1T-titanium(IV) selenide (space group No. 164) ((0001) in-plane biaxial strain of -0.8%) was studied in LDA+SOC, where its N(E) within ~0.2 eV of EF equals 0.332 states/eV per atom and its avg. Fermi velocity vF equals 4.303 10⁵ m/s. Within GW (G0W0@PBEsol), rock-salt magnesium selenide is found to have a computed direct band gap of 3.767 eV. In experiments on MgSe (zinc blende, F-43m), the band gap is 4.05 eV (300 K). ordered Ge₀.₇₅Si₀.₂₅ (space group No. 160) ((0001) in-plane biaxial strain of -0.75%) was studied in PET-OMat-S (machine-learned potential), where its V/N equals 22.6 Å³ per atom. AlB₅P₆ (space group No. 187) was studied in PBE+D3(BJ), where its formation energy equals 0.36 eV atom⁻¹. Within DFT (r2SCAN), ordered In₀.₄Ga₀.₄Al₀.₂P (space group No. 160) ((0001) in-plane biaxial strain of -3.6%) is found to have a V/N of 21.2 Å³ per atom. La₃YO₆ (space group No. 8) ((001) in-plane biaxial strain of -2%) was studied in DFT (PBEsol), where its unit cell dimension a equals 13.35 Å, its lattice parameter b equals 3.781 Å, its c equals 6.741 Å, its density equals 6.734 g cm⁻³, its average nearest-neighbor distance equals 2.313 Å and its shortest Y–X distance (X in the first shell) equals 2.210 Å. Within r²SCAN+rVV10, rorisite (CaFCl) (P = 10 GPa) is found to have a V/N of 15.0 Å³ per atom. When CaFCl (P4/nmm) at ambient pressure is measured, the volume is 17.23 Å³/atom (diffraction). Within rev-vdW-DF2, ordered GaTe₀.₂₅Se₀.₇₅ (space group No. 164) (+2.25% shear, axes [11-20] and [0001]) is found to have an E_strained − E_unstrained of 0.346 meV per atom and a shear stress σs of 0.192 GPa. 4H-SiC (space group P63mc) (+2% uniaxial strain along [11-20], other dimensions held) was studied in DFT (PBEsol) (remark: without LO-TO splitting), where its ω_max(Γ) equals 895 cm⁻¹. In experiments on unstrained SiC (3C (zinc blende), F-43m), the highest zone-centre phonon is 797.5 cm⁻¹ (292 K, FTIR reflectance). Within HSE06@PBE, InGa₅N₆ (space group No. 146) ((11-20) in-plane biaxial strain of -0.8%) is found to have a computed energy gap of 2.39 eV. Within Stillinger-Weber (force field), ordered Hg₀.₅Zn₀.₅S₀.₈₇₅Se₀.₁₂₅ (space group No. 156) is found to have an isotropic shear modulus μ (Hill approximation) of 28.58 GPa, a Young's modulus (Voigt–Reuss–Hill average) of 76.69 GPa, a C11 of 121.6 GPa, a C12 of 61.77 GPa, a C13 of 57.96 GPa and a C33 of 127.7 GPa. ZrSnSe₄ (space group No. 115) (P = 3 GPa) was studied in DFT (PBE), where its V/N equals 24.6 Å³ per atom. half-Heusler MnPtSn (P = 6 GPa) was studied in MACE-MPA-0 (machine-learned potential), where its lowest optical phonon frequency at Γ (imaginary shown as negative) equals 161.6 cm⁻¹. Ga3PAs2 (space group Imm2) (-2.25% uniaxial strain along [001]) was studied in PW91, where its lowest optical phonon frequency at Γ (imaginary shown as negative) equals 75.80 cm⁻¹. Within DFT (PBE), cubic BaSnO3 (space group Pm-3m) is found to have a unit cell dimension a of 4.185 Å, a density of 6.888 g cm⁻³, an average nearest-neighbor distance of 2.266 Å, a shortest Sn–X distance (X in the first shell) of 2.092 Å and a maximum first-shell Sn–neighbour separation r_max of 2.092 Å. Experimentally, BaSnO3 (Pm-3m) has a = 4.1 Å (perovskite) and a density of 7.24 g/cm³. MnB2 (space group P6/mmm) was studied in DFT (PBEsol) (remark: not the ground state), where its magnetic moment per atom equals 0.57 Bohr magnetons per atom. Experimentally, it has a saturation moment per atom of 0.0833 μB (AlB2 type, bulk magnetic measurements). AlB₂P₂Sb (space group No. 156) (P = 5 GPa) was studied in DFT (PBE), where its lowest optical phonon frequency at Γ (imaginary shown as negative) equals 91.59 cm⁻¹. Ba₂SrTi₃O₉ (space group No. 164) was studied in LDA+U, where its computed direct band gap equals 2.428 eV. SiCO4 (space group Cc) was studied in SevenNet-l3i5 (machine-learned potential), where its bulk modulus B0 equals 45 GPa. La₃AgSiS₇ (space group No. 173) (-0.75% strain applied along the [0001] axis) was studied in PET-OMat-S (machine-learned potential), where its E_strained − E_unstrained equals 0.309 meV per atom and its uniaxial stress (+ tensile, − compressive) equals -0.586 GPa. Within DFT (PBEsol), Ru7Ni3 (space group Amm2) (-0.8% biaxial strain in the (100) plane) is found to have a N(E) within ~0.2 eV of EF of 1.131 states/eV per atom. WRuSi₄ (space group No. 12) was studied in DFT (PBE), where its N(E) within ~0.2 eV of EF equals 0.332 states/eV per atom. Within LAK, HfMoN2 (space group P-6m2) is found to have a formation energy of -0.96 eV atom⁻¹. 9R-barium manganese trioxide was studied in DFT (PBEsol) (remark: not the ground state), where its density equals 6.299 g cm⁻³, its average nearest-neighbor distance equals 2.080 Å, its unit cell dimension a equals 5.619 Å, its c equals 20.85 Å and its minimum distance from Mn to any other atom equals 1.891 Å. Experiment gives it a = 5.663, c = 20.955 Å (diffraction). Experiment gives BaMnO3 (β, hexagonal, P63/mmc) a density of 6.07 g/cm³ (pycnometry). AlGa2N3 (space group I-4m2) was studied in HSE06@PBE, where its computed energy gap equals 3.76 eV. When AlGa2N3 (alloy, P63mc) is measured, the band gap is 4.09 eV (film, photoluminescence peak). Within DFT-LDA, ordered Hf₀.₅Ti₀.₅O₂ (space group No. 119) ((110) in-plane biaxial strain of +1%) is found to have an E_strained − E_unstrained of 1.409 meV per atom and a mean in-plane stress σ∥ (positive = tensile) of 2.006 GPa. Within rev-vdW-DF2, KSn₂AsBr₂ (space group No. 187) (remark: without LO-TO splitting) is found to have an ω_max(Γ) of 159 cm⁻¹. Sn4PtS2Se8 (space group P-3m1) (at 6 GPa) was studied in DFT (PBE), where its computed energy gap equals 0.00 eV. ordered Zr₀.₅Ti₁.₅VN₃ (space group No. 25) (+1.6% biaxial (001) strain at constant perpendicular cell length) was studied in DFT (PBEsol), where its average nearest-neighbor distance equals 2.097 Å, its shortest N–X distance (X in the first shell) equals 2.045 Å and its maximum first-shell N–neighbour separation r_max equals 2.231 Å. sodium tetrachloroindate (NaInCl₄) (space group No. 156) was studied in PBE+D3(BJ) (remark: without LO-TO splitting), where its ω_max(Γ) equals 261 cm⁻¹. In₃Al₃P₄As₂ (space group No. 8) was studied in DFT (PBE), where its V/N equals 24.4 Å³ per atom. Within DFT (PBE), NiAuRuAl (space group No. 47) (P = 9 GPa) is found to have a N(E) within ~0.2 eV of EF of 0.857 states/eV per atom and an avg. Fermi velocity vF of 2.494 10⁵ m/s.